{"compound": "stannite Cu2HgSnSe4", "space_group": "I-42m", "method": "r2SCAN+rVV10", "bulk modulus K [GPa]": 63}
{"compound": "trigonal YZr2N3 (01-12) surface", "space_group": "P-3m1", "method": "r2SCAN", "remark": "on (01−12), next to N and Y", "r²SCAN barrier height Eb for dissociative chemisorption of gaseous H2 [eV]": 0.261, "H2 dissociation barrier relative to the adsorbed molecule at the r2SCAN level [eV]": 0.37, "energy of the H2 dissociation transition state with the r2SCAN functional [eV]": 0.26, "EFS(H2 dissociation, adjacent fragments, r²SCAN) [eV]": -0.16}
{"compound": "trigonal ordered Mg0.2Zn0.8Te", "space_group": "P3m1", "method": "HSE06", "calculated electronic band gap [eV]": 2.27}
{"compound": "tetragonal Rh2CdGe (102) surface", "space_group": "P4/mmm", "method": "RPBE", "RPBE adsorption energy of H [eV]": -0.383}
{"compound": "tetragonal CaZrSb", "space_group": "I4/mmm", "method": "r2SCAN", "shear elastic modulus [GPa]": 35, "modulus of elasticity in tension [GPa]": 87}
{"compound": "tetragonal BiOBr", "space_group": "P4/nmm", "method": "the study of doping limits (r2SCAN+rVV10, against HSE06's band edges)", "p-type dopability limit above the valence band edge [eV]": 0.60, "n-type doping limit below the conduction band minimum [eV]": 0.10}
{"compound": "hexagonal SrPd2Ga3 (11-21) surface", "space_group": "P6/mmm", "method": "r2SCAN", "remark": "on (11−21), with the saddle 0.19 eV below the gas", "r²SCAN barrier height Eb for dissociative chemisorption of gaseous H2S [eV]": 0.00}
{"compound": "orthorhombic Zr3Sb2Se", "space_group": "Immm", "method": "r2SCAN", "formation energy per atom [eV/atom]": -0.85}
{"compound": "trigonal LiMg3Rh2 (10-14) surface", "space_group": "P-3m1", "method": "r2SCAN", "workfunction [eV]": 3.93}
{"compound": "orthorhombic Zr5BN4", "space_group": "Cmcm", "system": "rich: N", "method": "r2SCAN", "surface energy of the easiest face's energetically favored termination at the upper limit of the N chemical potential [J m⁻²]": 1.45, "Φ (lowest-energy face, lowest-energy termination, N-rich limit) [eV]": 1.89}
{"compound": "triclinic ordered Hf0.875Zr0.125O2 (101) surface", "space_group": "P-1", "method": "r2SCAN", "surface energy [J m⁻²]": 1.50}
{"compound": "Ag3AuTe2", "space_group": "I4132", "method": "r2SCAN+rVV10", "D_calc [g/cm3]": 9.25, "decomposition energy ΔEd (compound minus competing phases) [meV per atom]": 2, "atomization energy per atom [eV/atom]": 3.13, "lab value": "density = 8.92 g/cm³ (petzite)"}
{"compound": "hexagonal BaCu", "space_group": "P6_3/mmc", "method": "r2SCAN+rVV10", "calculated electronic band gap [eV]": 0.00}
{"compound": "tetragonal Ag2HgSnTe4", "space_group": "I-4", "system": "temperature: 1200", "method": "PET-MAD, by classical dynamics at 300 K", "linear thermal expansivity at 300 K by molecular dynamics using a universal machine-learned force field [ppm/K]": 7.1}
{"compound": "tetragonal Ba24Sn7OsO40", "space_group": "I-4", "system": "no spin", "method": "r2SCAN", "D_calc [g/cm3]": 5.99, "atomization energy per atom [eV/atom]": 5.19}
{"compound": "tetragonal ordered Mg0.2Hg0.8Te", "space_group": "I-4m2", "method": "HSE06", "calculated direct gap Eg^dir [eV]": 0.44, "calculated band-gap energy (incl. SOC) [eV]": 0.15}
{"compound": "trigonal Ti2Mn4Al3", "space_group": "P-3m1", "system": "double counting: fixed, kelvin: 600", "method": "r2SCAN+DMFT at 600 K with a fixed double counting", "relative DMFT spectral weight of the magnetic ions at the poorer gap edge (taken as 0 for no gap or a gap set by a wide band) [%]": 0.00}
{"compound": "monoclinic Y6AgS4", "space_group": "C2/m", "method": "r2SCAN", "mean atomic volume [A^3/atom]": 23.4}
{"compound": "cubic cesium manganese fluoride", "method": "r2SCAN+U", "largest site-resolved magnetic moment [Bohr magnetons]": 4.31, "saturation magnetisation μ_0M_s [T]": 0.00, "min(E_non-FM) − EFM [meV per magnetic atom]": -22, "lab value": "ordered moment = 4.77 μB (for Mn, 10 K, neutron powder diffraction)"}
{"compound": "Cr2B", "space_group": "I4/mcm", "system": "(211) surface", "method": "the study of adsorption in HSE06 (starting from r2SCAN's structures)", "HSE06 adsorption energy of O [eV]": -1.76, "HSE06 adsorption energy of N [eV]": -2.15, "ΔΔE_ads(N − O) from HSE06 hybrid DFT [eV]": -0.392}
{"compound": "Na24LaEr7Br48", "space_group": "P-1", "method": "r2SCAN+rVV10", "bulk modulus K [GPa]": 21}
{"compound": "tetragonal CaCu2O4", "space_group": "I4_1/a", "method": "the study of doping limits (r2SCAN, against HSE06's band edges)", "n-type doping limit below the conduction band minimum [eV]": -1.55, "p-type dopability limit above the valence band edge [eV]": 0.58}
{"compound": "CrZr7(P2O7)8", "space_group": "P-1", "method": "PBE0", "calculated direct gap Eg^dir [eV]": 3.17, "D_calc [g/cm3]": 2.97, "decomposition energy ΔEd (compound minus competing phases) [meV per atom]": 21}
{"compound": "rhombohedral thallium antimony telluride", "space_group": "R-3m", "method": "r2SCAN", "lowest formation energy of an AB + BA antisite defect pair [eV]": 0.88}